DFT results

According to DFT-HSE06, α-Rb2Te (Pnma) has a volume of 47 Å³ per atom. According to DFT-r2SCAN, monoclinic Pt3 Rh2 V3 (Pm) has a volume of 14 Å³ per atom. According to DFT-HSE06, monoclinic Al4 As1 P1 Sb2 (Cm) has a volume of 25 Å³ per atom. At the DFT-r2SCAN level, tetragonal F1 O1 V1 (P4_12_12) shows a volume of 11 Å³ per atom. According to HSE12+SOC, tetragonal Au2 Ga1 Y3 (P4/mmm) has a volume of 23 Å³ per atom. At the DFT-HSE06 level, TaRh3 (P63/mmc) shows a volume of 14 Å³ per atom. Experimentally, TaRh3 (Pm-3m) has a volume of 14.38 Å³/atom (diffraction). At the DFT-r2SCAN level, Ni6In2Sn3Sb (Pmm2) shows a volume of 17 Å³ per atom. At the DFT-r2SCAN level, monoclinic As2 Ga1 In5 N3 P1 (Cm) shows a volume of 20 Å³ per atom.